Task: estimate the HSE06 result for Ca2RuH6(111) surface [No. 225] (t_film = 12.3 Å).
Answer: calculated band gap Eg 3.91 eV

Q: What does HSE06 give for CsRb3Pd2H8 [No. 81]?
A: The calculated band gap Eg is 4.29 eV.

Task: estimate the HSEsol result for the (100) surface of RbSrSb [P4/nmm] (14.0 Å film).
Answer: calculated band gap Eg 1.26 eV

Q: What does HSE06+D3 give for an isolated sheet of Re2SSe2Te [No. 2] (layer count 1)?
A: The calculated band gap Eg is 1.84 eV.

When bulk ScGe2 (Cmcm) is measured, the band gap is 0 eV (a metal, no gap).
Task: estimate the BEEF-vdW result for the (001) surface of ScGe2 [Cmcm] (7.6 Å film).
Answer: calculated band gap Eg 0.00 eV

Task: estimate the r²SCAN result for Ta2Ti2Cu3 [No. 156].
Answer: calculated band gap Eg 0.00 eV

Q: What does r²SCAN give for a (100)-oriented slab of TiSiSb (slab thickness of about 9 Å, indexed in the ordered cell, Ti atoms nearest the surface replaced with Hf)?
A: The calculated band gap Eg is 0.00 eV.

Q: What does HSE06 give for Mn4PAs3 [No. 6]?
A: The calculated band gap Eg is 0.00 eV.

Task: estimate the r²SCAN+rVV10 result for Po2As2Se [No. 12] (remark: doubtful: the gap is so narrow that the bands may be crossed or inverted).
Answer: calculated band gap Eg 0.11 eV

Q: What does HSE06 give for Ag5Cu4 [No. 69]?
A: The calculated band gap Eg is 0.00 eV.

Q: What does HSE06 give for WCrB [No. 71]?
A: The calculated band gap Eg is 0.00 eV.

Task: estimate the HSE12s result for CaCoNi2Ga4(11-20) surface [No. 166] (t_film = 6.0 Å).
Answer: calculated band gap Eg 0.00 eV

Q: What does HSE06 give for Mg3ZnAl3Ge2 [P-62m]?
A: The calculated band gap Eg is 0.00 eV.

Q: What does HSE12s give for Fe4PtNi(110) surface [No. 47] (t_film = 8.3 Å)?
A: The calculated band gap Eg is 0.00 eV.

Task: estimate the PBEsol result for TiIrCoSi(110) surface [No. 216] (t_film = 8.3 Å) (remark: not the ground state).
Answer: calculated band gap Eg 0.00 eV

Q: What does HSE06 give for Hf2WTiO8(010) surface [No. 71] (t_film = 10.0 Å)?
A: The calculated band gap Eg is 0.00 eV.

Task: estimate the HSE06 result for Ba2Pt3(110) surface [No. 64] (t_film = 7.3 Å).
Answer: calculated band gap Eg 0.00 eV

Q: What does HSE06+D3(BJ) give for Mo3WSeS7 [No. 8]?
A: The calculated band gap Eg is 1.38 eV.

Task: estimate the mTASK result for MgZrN2(110) surface [No. 141] (t_film = 4.7 Å).
Answer: calculated band gap Eg 1.09 eV

Task: estimate the HSE06 result for a (110)-oriented slab of LuCd (approximately 13 Å thick, with Hg on the outermost Cd sites).
Answer: calculated band gap Eg 0.00 eV

Task: estimate the HSE06 result for HfMoO4(110) surface [No. 141] (t_film = 5.3 Å) (remark: doubtful: two programs disagree under PBEsol).
Answer: calculated band gap Eg 2.58 eV

Task: estimate the HSE06 result for HfRu2Ge [No. 225].
Answer: calculated band gap Eg 0.52 eV

Task: estimate the PBEsol+DMFT result for the (100) surface of TiVO4 [Pmma] (3.8 Å film).
Answer: calculated band gap Eg 0.00 eV

Q: What does HSE12s give for the (001) surface of WTi3O8 [Immm] (10.0 Å film)?
A: The calculated band gap Eg is 0.00 eV.

Task: estimate the PBEsol result for CoCuPt2NiAl5 [No. 38].
Answer: calculated band gap Eg 0.00 eV

Q: What does r²SCAN give for a (001)-oriented slab of FeCo6Ni2 (slab thickness of about 10 Å, indexed in the ordered cell, Co atoms nearest the surface replaced with Pt)?
A: The calculated band gap Eg is 0.00 eV.

Experimentally, RbSb (P212121) has a band gap of 0.88 eV.
Task: estimate the TM result for RbSb [No. 19].
Answer: calculated band gap Eg 0.68 eV

Task: estimate the HSE12s result for La4BiP2Te [No. 10].
Answer: calculated band gap Eg 0.00 eV

Task: estimate the PBEsol result for W5Mo3(10-10) surface [No. 155] (t_film = 10.2 Å).
Answer: calculated band gap Eg 0.00 eV

Task: estimate the HSE06 result for Ca3Cu4Ga4 [No. 217].
Answer: calculated band gap Eg 0.00 eV

Q: What does HSE12 give for Ta6Mo3W2Co [No. 71]?
A: The calculated band gap Eg is 0.00 eV.

Task: estimate the HSE06 result for YScCu2(110) surface [No. 123] (t_film = 9.4 Å).
Answer: calculated band gap Eg 0.00 eV